[DFT-r2SCAN] Cr7 N32 U1 Zn24 (Cm): atomic volume = 12 A^3/atom
[HSE06+D3] B2SeS (R3m): atomic volume = 14 A^3/atom
[DFT-r2SCAN] N2 Ta1 Zn1 (R3m): atomic volume = 11 A^3/atom
[DFT-r2SCAN] Ni1 Sc1 (Pm-3m): atomic volume = 16 A^3/atom; vs observed: volume 15.94 Å³/atom (diffraction)
[r2SCAN+rVV10] NaCd2ScHf2S8 (P2221): atomic volume = 23 A^3/atom
[r2SCAN+rVV10] S5 Te1 W3 (Cm): atomic volume = 20 A^3/atom
[r2SCAN+rVV10] PaO2(OH)·3H2O (P-1): atomic volume = 9 A^3/atom
[r2SCAN+rVV10] RbKCuVSe4 (C2): atomic volume = 28 A^3/atom